Simulation summary

crystal; symmetry; case; functional; result; expt.
LiBeBO3; P-1; -; PBEsol; "a 4.627 angstrom; unit-cell edge length b 4.683 angstrom; c lattice constant 5.840 angstrom; crystallographic density Dx 2.445 g cm⁻³; mean nearest-neighbour (NN) spacing 1.493 angstrom; closest atom–atom distance 1.356 angstrom"; a = 4.626, b = 4.686, c = 5.894 Å (293 K, X-ray diffraction, on the paper's own axes)
C15 ZrV2; -; substitutional Nb impurity at the Zr site, 1/8 substitution; r2SCAN; "a 7.313 angstrom; mean dopant-site bond length (CN = 16) 3.022 angstrom; relative change in volume per atom -1.016 %"; -
YZn5; P6/mmm; substitutional Lu impurity at the Y site, 25% Lu doping; PBE; "a 5.308 angstrom; c lattice constant 4.191 angstrom; mean dopant-site bond length (CN = 18) 3.267 angstrom; relative change in volume per atom -0.624 %"; -
MgZnGeO4; C2/m; substitutional N impurity at the O site (site 1 of 3), 6.25% N doping; PBE; "a 10.39 angstrom; unit-cell edge length b 6.165 angstrom; c lattice constant 5.055 angstrom; ⟨dNN⟩ at the dopant site 1.787 angstrom; relative change in volume per atom 0.336 %"; -
Ba4Nb2O9; P63/m; -; PBEsol; "a 6.048 angstrom; c lattice constant 16.49 angstrom"; -
Pd4Ni2Ge3; Amm2; substitutional Li impurity at the Pd site (site 3 of 3), 25% Li doping; r2SCAN; "a 3.262 angstrom; unit-cell edge length b 11.34 angstrom; c lattice constant 6.608 angstrom; mean dopant-site bond length (CN = 4) 2.550 angstrom; relative change in volume per atom -2.931 %"; -
HfW; Cmmm; -; PBE; "a 3.320 angstrom; unit-cell edge length b 4.746 angstrom; c lattice constant 4.668 angstrom; crystallographic density Dx 16.36 g cm⁻³; mean nearest-neighbour (NN) spacing 2.864 angstrom; closest atom–atom distance 2.864 angstrom"; -
ordered W0.5Mo0.5Te2; P21/m; -; PBE+D3(BJ); "a 6.299 angstrom; unit-cell edge length b 3.478 angstrom; c lattice constant 13.46 angstrom"; -
CaHgSb; P-62m; -; PBEsol; "a 7.971 angstrom; c lattice constant 4.421 angstrom; crystallographic density Dx 7.423 g cm⁻³; mean nearest-neighbour (NN) spacing 3.077 angstrom; closest atom–atom distance 3.009 angstrom"; -
orthorhombic BaTiO3; -; substitutional Ni impurity at the Ti site, 25% Ni doping; PBE; "a 3.951 angstrom; unit-cell edge length b 5.757 angstrom; c lattice constant 5.819 angstrom; mean dopant-site bond length (CN = 4) 1.918 angstrom; relative change in volume per atom -2.325 %"; -
Pb5ZnTe6; C2/m; -; r2SCAN; "a 7.886 angstrom; unit-cell edge length b 13.54 angstrom; c lattice constant 7.906 angstrom; crystallographic density Dx 7.811 g cm⁻³; mean nearest-neighbour (NN) spacing 3.070 angstrom; average bond length from Zn to its 6 closest atoms 2.985 angstrom"; -
Ba3ZrTi2O9; Amm2; substitutional P impurity at the O site (next to 2 Ti), 5.56% P doping; PBE; "a 12.60 angstrom; unit-cell edge length b 5.914 angstrom; c lattice constant 5.986 angstrom; mean dopant-site bond length (CN = 2) 2.407 angstrom; relative change in volume per atom 4.894 %"; -